Calculated properties

With r2SCAN+D3(BJ)-ATM, we obtain for a two-dimensional crystal of ScSeCl an electron affinity χ of 4.6 eV.
With GGA-PBEsol, we obtain for WP (space group P-6m2) a density of electronic states g(E) within roughly 0.4 eV on either side of the Fermi level of 0.387 states/eV per atom, a Voigt–Reuss–Hill shear modulus of 150.7 GPa, a Young's modulus (Voigt–Reuss–Hill average) of 378.8 GPa, an elastic stiffness coefficient c11 of 391.5 GPa, an elastic stiffness coefficient c12 of 147.4 GPa and an elastic stiffness coefficient c13 of 188.4 GPa.
With GGA-PBEsol, we obtain for Ni₂PtCo₃FeMn (space group P2/m) (remark: doubtful: it relaxed to a cell whose proportions differ from the given one's by over 8%) an excess enthalpy over a mechanical mixture of Cmmm Fe₂Co₃PtNi₂ and Cmmm Mn₂Co₃PtNi₂ of 5.195 meV atom⁻¹, a Poisson's ratio (Hill) of 0.281, a polycrystalline longitudinal sound velocity of 5.468 km s⁻¹, a polycrystalline shear wave velocity of 3.018 km s⁻¹ and a Debye temperature from elastic constants of 445.5 K.
With r2SCAN+D3(BJ), we obtain for a two-dimensional crystal of Na₂H₆PtO₆ (space group P3̄) (layer number N = 1) a cleavage energy of 0.6 J/m2.
Calculations on Au₂InSb(112̄0) (space group P6̄m2) (6.5 Å thin film) with HSE yield a workfunction of 4.6 eV.
Calculations on the (010) surface of MgCoGa2 (space group P21/c) (7.1 Å film) with r²SCAN yield a workfunction of 4.5 eV.
Calculations on SnFe₃ (space group Fm3̄m) with GGA-PBEsol yield an elastic stiffness coefficient c44 of 114.7 GPa, a largest on-site spin moment of 2.555 Bohr magnetons and a Poisson's ratio (Hill) of 0.367. In experiments on SnFe3 (P63/mmc), the ordered moment is 2.27 μB (single crystal, for Fe, 2 K, SQUID saturation magnetisation per Fe).
With optPBE-vdW, we obtain for W₄Ta₂Ti(001) (space group C2/m) (7.1 Å thin film) a density of electronic states g(E) within roughly 0.2 eV on either side of the Fermi level of 1.014 states/eV per atom.
Calculations on TiGe₂O₆ (space group C222) with HSE (remark: doubtful: it includes the strain energy of another functional's geometry) yield an excess enthalpy over a mechanical mixture of P6222 TiO₂ and P6222 GeO₂ of -18.67 meV atom⁻¹.
Calculations on a neutral gallium-site vacancy (6-fold site) in Ga₈ZnNi₆ (space group R3̄) (pure-element reservoirs, 30-atom supercell) with r2SCAN+rVV10 yield a formation energy of 2.4 eV.
Calculations on Sn₂AuNi₂ (space group P3m1) with HSE yield a density of electronic states g(E) within roughly 0.2 eV on either side of the Fermi level of 0.287 states/eV per atom.
Calculations on β-SrHN(001) (11.1 Å thin film) with HSEsol yield an ionization energy of 3.0 eV.